Simulation summary

We ran DFT (PBEsol) on Sc substituting for Ti in Hf2TiSiC4 (P3m1) (1 in 4) and found that its calculated largest spacing between adjacent energy levels near the Fermi level is 0.665 eV and its calculated energy separation between the highest filled and lowest empty states is 0.000 eV.
When MgZn2O3 (C222_1) is calculated with GW (G0W0 from HSE06), the calculated largest spacing between adjacent energy levels near the Fermi level is 3.956 eV and the calculated energy separation between the highest filled and lowest empty states is 3.956 eV. As measured, MgZn2O3 (alloy, P63mc) has a band gap of 3.99 eV (film, optical transmission).
When majindeite (Mg2Mo3O8) is calculated with EV93 (remark: doubtful: a label or description may not fit the structure that was computed), the calculated largest spacing between adjacent energy levels near the Fermi level is 0.939 eV and the calculated energy separation between the highest filled and lowest empty states is 0.939 eV.
When Bi substituting for S (site 2 of 3) in TiS3 (P21/m) (1 in 24) is calculated with HSE06+D3(BJ), the calculated largest spacing between adjacent energy levels near the Fermi level is 0.304 eV, the calculated energy separation between the highest filled and lowest empty states is 0.304 eV, the total magnetic moment per cell is 1 μB and the largest local magnetic moment (spin contribution) is 0.326 μB. Experimentally, undoped TiS3 (P21/m) has a band gap of 0.9 eV (77 K, photocurrent spectroscopy).
When Cd8STe7 (Amm2) is calculated with MS1, the calculated largest spacing between adjacent energy levels near the Fermi level is 0.799 eV and the calculated energy separation between the highest filled and lowest empty states is 0.799 eV.
When Be at the Mg position (Be_Mg) in MgP2 (P4_32_12) (1 out of 16) is calculated with HSE06 hybrid DFT, the calculated largest spacing between adjacent energy levels near the Fermi level is 2.059 eV and the calculated energy separation between the highest filled and lowest empty states is 2.059 eV.
We ran GW (G0W0 from r2SCAN) on TaVO5 (Pnma) and found that its calculated largest spacing between adjacent energy levels near the Fermi level is 3.922 eV and its calculated energy separation between the highest filled and lowest empty states is 3.922 eV.
When Pd at the Li position (Pd_Li) (site 2 of 3) in Li5HF4 (R-3m) (1 out of 20) is calculated with WC, the calculated largest spacing between adjacent energy levels near the Fermi level is 2.722 eV and the calculated energy separation between the highest filled and lowest empty states is 0.000 eV.
When Ca at the K position (Ca_K) in CsKO2 (C2/c) (1 out of 8) is calculated with HSE06 hybrid DFT (remark: doubtful: a hybrid seldom loses a moment, so this one has probably kept a false state from its start), the calculated largest spacing between adjacent energy levels near the Fermi level is 2.546 eV, the calculated energy separation between the highest filled and lowest empty states is 0.000 eV, the total magnetic moment per cell is 0.000 μB and the largest local magnetic moment (spin contribution) is 0.000 μB.
We ran HSE06 hybrid DFT on a neutral O vacancy (V_O) (site 3 of 4) in willemite-type Zn2GeO4 (42 atoms per supercell) and found that its calculated largest spacing between adjacent energy levels near the Fermi level is 3.109 eV and its calculated energy separation between the highest filled and lowest empty states is 3.109 eV. As measured, undoped Zn2GeO4 (R-3) has a band gap of 4.4 eV (powder, diffuse reflectance).
When Zn substituting for Cu in RbCuO (I4/mmm) (1 in 12) is calculated with HSE06 hybrid DFT (remark: doubtful: the cells may be in different spin or electronic states, so their differences needn't come from the stated change), the calculated largest spacing between adjacent energy levels near the Fermi level is 2.171 eV.
We ran rVV10 on In substituting for W (site 2 of 3) in W3Se2Te4 (P3m1) (1 in 12) (remark: doubtful) and found that its calculated largest spacing between adjacent energy levels near the Fermi level is 0.486 eV.
We ran HSE06 hybrid DFT on Ba4CaF10 (I4/m) and found that its calculated largest spacing between adjacent energy levels near the Fermi level is 8.688 eV and its calculated energy separation between the highest filled and lowest empty states is 8.688 eV.
When Te at the Y position (Te_Y) in scheelite-type YVO4 (I4_1/a) (1 out of 4) is calculated with HSE06 hybrid DFT, the calculated largest spacing between adjacent energy levels near the Fermi level is 2.364 eV, the calculated energy separation between the highest filled and lowest empty states is 2.364 eV, the total magnetic moment per cell is 1 μB and the largest local magnetic moment (spin contribution) is 0.787 μB. When undoped YVO4 (I41/amd) is measured, the band gap is 3.8 eV.
We ran RS-DDH on Te substituting for S (site 5 of 9) in Nb2S9 (P-1) (2.78% Te) and found that its calculated largest spacing between adjacent energy levels near the Fermi level is 1.881 eV and its calculated energy separation between the highest filled and lowest empty states is 1.881 eV.
When W2Mo2STe7 (P3m1) is calculated with HSE06 hybrid DFT, the calculated largest spacing between adjacent energy levels near the Fermi level is 0.509 eV and the calculated energy separation between the highest filled and lowest empty states is 0.509 eV.
When Br substituting for Se (next to 2 Cu and 3 Sc) in ScCuSe2 (P2/m) (12.5% Br) is calculated with DFT (PBEsol), the calculated largest spacing between adjacent energy levels near the Fermi level is 0.463 eV and the calculated energy separation between the highest filled and lowest empty states is 0.000 eV.
When As at the Se position (As_Se) (4-fold site) in CaY2Se4 (P2/m) (1 out of 16) is calculated with HSE06 hybrid DFT, the calculated largest spacing between adjacent energy levels near the Fermi level is 0.986 eV, the calculated energy separation between the highest filled and lowest empty states is 0.986 eV, the total magnetic moment per cell is 1 μB and the largest local magnetic moment (spin contribution) is 0.522 μB.
When Sc at the Ba position (Sc_Ba) in tetragonal BaO2 (I4/mmm) (5% Sc substitution) is calculated with r2SCAN meta-GGA, the calculated largest spacing between adjacent energy levels near the Fermi level is 1.514 eV and the calculated energy separation between the highest filled and lowest empty states is 1.514 eV.
When Br at the Se position (Br_Se) in AgAlGeSe4 (I-4) (1 out of 20) is calculated with DD-RSH-CAM, the calculated largest spacing between adjacent energy levels near the Fermi level is 1.238 eV, the calculated energy separation between the highest filled and lowest empty states is 1.238 eV, the total magnetic moment per cell is 1 μB and the largest local magnetic moment (spin contribution) is 0.237 μB. In the lab, undoped AgAlGeSe4 (phase not stated) shows an optical gap of 2.02 eV (298 K).
We ran HSE06 hybrid DFT on a neutral Ga vacancy (V_Ga) in GaAl3P4 (Pmm2) (-0.75% biaxial strain in the (100) plane (cubic {110}), 32-atom supercell) (remark: doubtful: the moment doesn't fit the electron count, so bands are partly filled on this k-mesh) and found that its calculated largest spacing between adjacent energy levels near the Fermi level is 1.186 eV, its calculated energy separation between the highest filled and lowest empty states is 0.000 eV, its total magnetic moment per cell is 1.498 μB and its largest local magnetic moment (spin contribution) is 0.258 μB.
We ran mBJ on Ba3SrO4 (Cmmm) and found that its calculated largest spacing between adjacent energy levels near the Fermi level is 3.527 eV and its calculated energy separation between the highest filled and lowest empty states is 3.527 eV.
When As substituting for Te in MgHgTe2 (I-42d) (1 in 20) is calculated with vdW-DF3-opt1, the calculated largest spacing between adjacent energy levels near the Fermi level is 0.703 eV and the calculated energy separation between the highest filled and lowest empty states is 0.000 eV.
When a neutral native S interstitial (S_i) in RbHS (Cmcm) (24 atoms per supercell) is calculated with r2SCAN meta-GGA, the calculated largest spacing between adjacent energy levels near the Fermi level is 3.139 eV and the calculated energy separation between the highest filled and lowest empty states is 3.139 eV.
When a neutral In vacancy (V_In) (next to 2 As and 2 P) in In2Ga4PAs5 (Cm) (36 atoms per supercell) is calculated with r2SCAN+D3(BJ)-ATM, the calculated largest spacing between adjacent energy levels near the Fermi level is 0.826 eV and the calculated energy separation between the highest filled and lowest empty states is 0.000 eV.
When Sb at the Ti position (Sb_Ti) in Ba2ZrTiO6 (Fm-3m) (1 out of 4) is calculated with r2SCAN+rVV10 (remark: doubtful), the calculated largest spacing between adjacent energy levels near the Fermi level is 3.045 eV. When undoped Ba2ZrTiO6 (alloy, Pm-3m) is measured, the band gap is 3.3 eV (diffuse reflectance).
We ran HSE06 hybrid DFT on Mg5Zn3O8 (R-3m) and found that its calculated largest spacing between adjacent energy levels near the Fermi level is 3.828 eV and its calculated energy separation between the highest filled and lowest empty states is 3.828 eV.
We ran HSE06 hybrid DFT on a neutral Pb-on-Tl antisite in Tl2PbHfS4 (C2/c) (32-atom cell) and found that its calculated largest spacing between adjacent energy levels near the Fermi level is 1.171 eV and its calculated energy separation between the highest filled and lowest empty states is 0.000 eV.
When Ba at the Sr position (Ba_Sr) in antiferrodistortive SrTiO3 (1 out of 8) is calculated with DFT (PBEsol), the calculated largest spacing between adjacent energy levels near the Fermi level is 1.856 eV and the calculated energy separation between the highest filled and lowest empty states is 1.856 eV. In experiments on undoped SrTiO3 (perovskite, I4/mcm), the band gap is 3.26 eV (single crystal, 3 K, optical absorption).
When a neutral F vacancy in CsClF2 (Pnnm) (32-atom cell) is calculated with evGW0@r2SCAN (remark: doubtful), the calculated largest spacing between adjacent energy levels near the Fermi level is 6.413 eV.
We ran HSE06 hybrid DFT on S at the Se position (S_Se) (site 2 of 4) in wurtz-kesterite Li2ZnSnSe4 (1 out of 16) and found that its calculated largest spacing between adjacent energy levels near the Fermi level is 2.649 eV and its calculated energy separation between the highest filled and lowest empty states is 2.649 eV. Experiment gives undoped Li2ZnSnSe4 (monoclinic, Pc) a band gap of 1.87 eV.
When Ba at the Zr position (Ba_Zr) in tetragonal ZrO2 (1 out of 16) is calculated with PBE0, the calculated largest spacing between adjacent energy levels near the Fermi level is 6.210 eV and the calculated energy separation between the highest filled and lowest empty states is 6.210 eV. Experimentally, undoped ZrO2 (tetragonal, P42/nmc) has a band gap of 5.8 eV.